Computed values

Calculations on sodium yttrium oxide (R3̄m, no. 166) with GW (G0W0@r²SCAN) yield a calculated VBM–CBM gap of 6.86 eV. Calculations on BeGa2Se4 (P-42m) with HSE06+D3 yield a calculated VBM–CBM gap of 2.39 eV. Calculations on YNi4Ga2 (P42/mnm) with r2SCAN meta-GGA yield a calculated VBM–CBM gap of 0.00 eV. Calculations on Nd₂GaAlO₆ (P2₁/c, no. 14) with r2SCAN meta-GGA (remark: 4f levels left out) yield a calculated VBM–CBM gap of 4.99 eV. Calculations on rubidium hexafluoronickelate(IV) (Fm3̄m, no. 225) with QSGW yield a calculated VBM–CBM gap of 8.12 eV. With HSE06+D3, we obtain for potassium metaantimonate (R3̄, no. 148) a calculated VBM–CBM gap of 4.91 eV. Calculations on LiTaWO₆ (R3, no. 146) with HSE06 hybrid DFT yield a calculated VBM–CBM gap of 4.48 eV. Calculations on Ir₃Sn₃B (P6̄2m, no. 189) with r2SCAN meta-GGA yield a calculated VBM–CBM gap of 0.00 eV. Calculations on MgF2 (Pbcn) with r2SCAN meta-GGA yield a calculated VBM–CBM gap of 8.27 eV. In experiments on MgF2 (P42/mnm), the band gap is 12.4 eV (reflectance). Calculations on RaSeS (P4/mmm, no. 123) with r²SCAN+rVV10 yield a calculated VBM–CBM gap of 1.35 eV. Calculations on BaSc2Te4 (Pnma) with HSE06 hybrid DFT yield a calculated VBM–CBM gap of 1.04 eV. Calculations on IrSbTe (P2₁3, no. 198) with r2SCAN meta-GGA yield a calculated VBM–CBM gap of 0.92 eV. Calculations on BeCo2O4 (Fd-3m) with r2SCAN meta-GGA yield a calculated VBM–CBM gap of 1.78 eV. Calculations on Ca3V2O8 (C2/m) with HSE06 hybrid DFT yield a calculated VBM–CBM gap of 5.13 eV. When Ca3V2O8 (R3c) is measured, the optical gap is 3.55 eV (powder, UV-vis diffuse reflectance onset). With r2SCAN meta-GGA, we obtain for ScOsGe (P6̄2m, no. 189) a calculated VBM–CBM gap of 0.00 eV. Calculations on RhOF (Pna2₁, no. 33) with r2SCAN meta-GGA yield a calculated VBM–CBM gap of 0.00 eV. Calculations on BiInP₂S₆ (P2₁, no. 4) with HSE06+D3 yield a calculated VBM–CBM gap of 2.01 eV. Calculations on NaSb(BO₃)₂ (R3̄, no. 148) with HSE06 hybrid DFT yield a calculated VBM–CBM gap of 5.62 eV. Calculations on ScNi₄Cu (P6̄m2, no. 187) with r2SCAN meta-GGA yield a calculated VBM–CBM gap of 0.00 eV. Calculations on YPt₂TlP₂ (P3̄m1, no. 164) with r2SCAN meta-GGA yield a calculated VBM–CBM gap of 0.00 eV. With HSE06 hybrid DFT, we obtain for RbSnTeCl (Pmm2, no. 25) a calculated VBM–CBM gap of 0.99 eV. With G0W0 with spin-orbit coupling, we obtain for mercuric sulfate (Pmn2₁, no. 31) a calculated VBM–CBM gap of 3.88 eV. In experiments on HgSO4 (Pmn21), the band gap is 4.13 eV (298 K, UV-Vis-NIR transmittance). Calculations on TlAlSe₂ (C2/m, no. 12) with HSE06+D3 yield a calculated VBM–CBM gap of 2.51 eV. With r2SCAN meta-GGA, we obtain for Nd₄Ru₃OsSi₄ (P4̄m2, no. 115) (remark: 4f levels left out) a calculated VBM–CBM gap of 0.00 eV. With DFT (PBE), we obtain for LaPd₂In (Fm3̄m, no. 225) a calculated VBM–CBM gap of 0.00 eV. With vdW-DF-cx, we obtain for Ba2IrI2 (P-3m1) a calculated VBM–CBM gap of 0.00 eV. Calculations on Ag₂CdGa₄Se₈ (P2, no. 3) with r²SCAN+rVV10 yield a calculated VBM–CBM gap of 1.21 eV. Calculations on Rb₂Cd₂O₃ (P2₁/c, no. 14) with HSE06 hybrid DFT yield a calculated VBM–CBM gap of 2.00 eV. With r²SCAN+rVV10, we obtain for Ba₄Al₃Si₃H₄ (R3m, no. 160) a calculated VBM–CBM gap of 0.00 eV. With r2SCAN meta-GGA, we obtain for Pb₅Zn₂F₁₄ (Cmce, no. 64) a calculated VBM–CBM gap of 4.69 eV. With HSE06 hybrid DFT, we obtain for RaAuSb (P6₃/mmc, no. 194) a calculated VBM–CBM gap of 0.00 eV. With r2SCAN meta-GGA, we obtain for Ti2Nb3Ge3 (P3) a calculated VBM–CBM gap of 0.00 eV.